First-principles data

At the r2SCAN+rVV10 level, BaAg2SiSe3S [P1] shows a calculated smallest direct gap of 1.12 eV. According to r2SCAN+rVV10, 2H-lead(II) iodide has a calculated smallest direct gap of 2.58 eV and a calculated energy gap including spin-orbit interaction of 1.72 eV. As measured, PbI2 (P-3m1) has a band gap of 2.55 eV (2H, series limit of Wannier exciton lines, optical absorption) and a band gap of 2.53 eV (2H). According to DFT-r2SCAN, BaSr<sub>2</sub>SnO<sub>5</sub> [Immm, orthorhombic] has a calculated smallest direct gap of 3.47 eV and a calculated energy gap including spin-orbit interaction of 3.40 eV. According to r2SCAN+U, BaCo<sub>2</sub>(PO<sub>4</sub>)<sub>2</sub> [P2<sub>1</sub>/c, monoclinic] has a calculated smallest direct gap of 3.87 eV. At the r2SCAN+U level, manganese orthostannate (Mn<sub>2</sub>SnO<sub>4</sub>) [Imma, orthorhombic] shows a calculated smallest direct gap of 0.74 eV and a calculated energy gap including spin-orbit interaction of 0.40 eV. According to r2SCAN+U, CrMoO<sub>4</sub> [Cmmm, orthorhombic] has a calculated smallest direct gap of 0.27 eV. According to DFT-r2SCAN, BaY<sub>2</sub>PtO<sub>5</sub> [P4/mbm, tetragonal] has a calculated smallest direct gap of 3.16 eV and a calculated energy gap including spin-orbit interaction of 2.92 eV. According to DFT-r2SCAN, Zn<sub>4</sub>Si<sub>2</sub>O<sub>7</sub>(OH)<sub>2</sub>·H<sub>2</sub>O [Imm2, orthorhombic] has a calculated smallest direct gap of 4.04 eV. At the r2SCAN+rVV10 level, barium selenide (BaSe) [Pm-3m, cubic] shows a calculated smallest direct gap of 1.76 eV. Experimentally, BaSe (phase not stated) has a smallest direct gap of 3.66 eV (2 K, at X). At the DFT-r2SCAN level, CeTi<sub>2</sub>O<sub>6</sub> [C2/c, monoclinic] shows a calculated smallest direct gap of 1.85 eV. Measurements on CeTi2O6 (C2/m) find a band gap of 2.7 eV. According to r2SCAN+rVV10, TeSe<sub>3</sub>O [P1, triclinic] has a calculated smallest direct gap of 1.60 eV and a calculated energy gap including spin-orbit interaction of 1.24 eV. At the r2SCAN+rVV10 level, Ca<sub>3</sub>SnTe<sub>4</sub> [P4/mmm, tetragonal] shows a calculated smallest direct gap of 0.80 eV and a calculated energy gap including spin-orbit interaction of 0.66 eV. According to DFT-r2SCAN, CuNb3O8 [P21/c] has a calculated smallest direct gap of 0.93 eV. Experiment gives CuNb3O8 (P21/c) a smallest direct gap of 1.45 eV (powder, optical absorption edge). At the DFT-r2SCAN level, Sr<sub>3</sub>Sc<sub>2</sub>MoO<sub>9</sub> [C2/m, monoclinic] shows a calculated smallest direct gap of 2.23 eV. At the DFT-r2SCAN level, barium metatantalate (BaTa<sub>2</sub>O<sub>6</sub>) [P-31m, trigonal] shows a calculated smallest direct gap of 4.99 eV and a calculated energy gap including spin-orbit interaction of 4.81 eV. When BaTa2O6 (orthorhombic) is measured, the band gap is 4.1 eV. When BaTa2O6 (tetragonal, P4/mbm) is measured, the band gap is 3.8 eV. According to DFT-r2SCAN, Al4CON2 [I-42m] has a calculated smallest direct gap of 3.04 eV.